(100) ordered Ga$_{0.8}$Al$_{0.2}$Sb surface (space group Imm2, No. 44), t$_{film}$ = 4.4 Å
functional: DFT-LDA
EA: 4.02 eV

(100) NiCoVSi$_{6}$ surface (space group I4mm, No. 107), t$_{film}$ = 7.2 Å
functional: DFT-LDA
electronic DOS in a window of about ±0.2 eV centered on the Fermi energy: 0.477 states/eV per atom

CuAu-ordered In$_{0.5}$Ga$_{0.5}$Sb
functional: PET-OMAD-S (machine-learned potential)
θ$_{D}$^el: 211.2 K

(111) vacancy-ordered double perovskite HfCs$_{2}$Cl$_{6}$ surface, t$_{film}$ = 17.9 Å
functional: HSE06@PBE
EA: 1.97 eV

(100) theta-Al$_{2}$O$_{3}$ surface, t$_{film}$ = 11.6 Å
functional: HSE06 hybrid DFT
ionization potential (IP): 8.22 eV

Bi5Sb3 (space group R3m), Sn substituting for Bi (next to 3 Sb), 10% Sn
functional: RPBE
calculated occupied-unoccupied gap: 0.000 eV

(0001) alpha-quartz SiO$_{2}$ surface (space group P3$_{1}$21, No. 152), t$_{film}$ = 11.0 Å
functional: DFT (PBE)
ionization potential (IP): 8.36 eV
measured: SiO2 (amorphous): ionisation energy = 9.4 eV

(100) WTaO$_{4}$ surface (space group Cmmm, No. 65), t$_{film}$ = 10.5 Å
functional: DFT (PBEsol)
E$_{surf}$: 1.61 J m-2

ordered Hf$_{0.5}$Zr$_{0.5}$O$_{2}$ (space group P2$_{1}$/m, No. 11)
functional: DFT (PBE)
E$_{form}$: -3.42 eV per atom

TiNbO4 (space group I-4m2), (100) surface, 7.8 Å film
functional: DFT (PBE)
electronic DOS in a window of about ±0.2 eV centered on the Fermi energy: 0.181 states/eV per atom

(10-10) Re$_{2}$Hf surface (space group P6$_{3}$/mmc, No. 194), t$_{film}$ = 4.5 Å
functional: r2SCAN meta-GGA
remark: doubtful: it includes the strain energy of another functional's geometry
E$_{surf}$: 3.22 J m-2

(010) ordered Cd$_{0.75}$Zn$_{0.25}$O surface (space group C2/m, No. 12), t$_{film}$ = 4.9 Å
functional: PBE0
calculated smallest valence-to-conduction band gap at the same k-point: 1.669 eV
measured: bulk Cd0.75Zn0.25O (alloy, Fm-3m): optical gap = 2.8 eV

orthorhombic RuB$_{2}$, neutral B$_{\mathrm{i}}$ defect, calculated in a cell of 24 atoms
functional: revTPSS
electronic DOS in a window of about ±0.4 eV centered on the Fermi energy: 0.274 states/eV per atom

(001) diamond cubic Si surface, 12.3 Å film with H-terminated surfaces
functional: SCAN
remark: doubtful: it includes the strain energy of another functional's geometry
excess energy per unit surface area vs. the bulk and free H$_{2}$ molecules: 0.440 J m-2

Si$_{4}$Ge$_{2}$CSn (space group Pm, No. 6)
functional: DFT (PBEsol)
cell volume per atom: 19.3 A^3/atom

(001) KI surface (space group Fm-3m, No. 225), t$_{film}$ = 14.4 Å
functional: MACE-MPA-0 (machine-learned potential)
E$_{surf}$: 0.09 J m-2
measured: surface energy = 0.139 J/m² ((001) face, extrapolated to 0 K, cleavage or contact angle)